Computed values

LaGaO3 in Imma by PET-MAD-S 1.6 (machine-learned potential) => average volume per atom 11.8 Å^3/atom; vs measured: LaGaO3 (Pnma): volume = 11.78 Å³/atom (diffraction)
CrVSe2Te2 in P-6m2 by rev-vdW-DF2 => heat of formation -0.33 eV atom⁻¹
stannite-type copper zinc tin selenide, -1.6% uniaxial strain parallel to [100] by PET-MAD-S 1.6+D3(BJ) (machine-learned potential) => E_strained − E_unstrained 0.656 meV/atom, stress along the uniaxial loading direction (positive for tension) -0.580 GPa
ordered Zn0.25Cd0.75S in Amm2, Imm2 ordering by PBEsol (remark: doubtful: it includes the strain energy of another functional's geometry) => energy relative to the P-43m ordering 10.12 meV/atom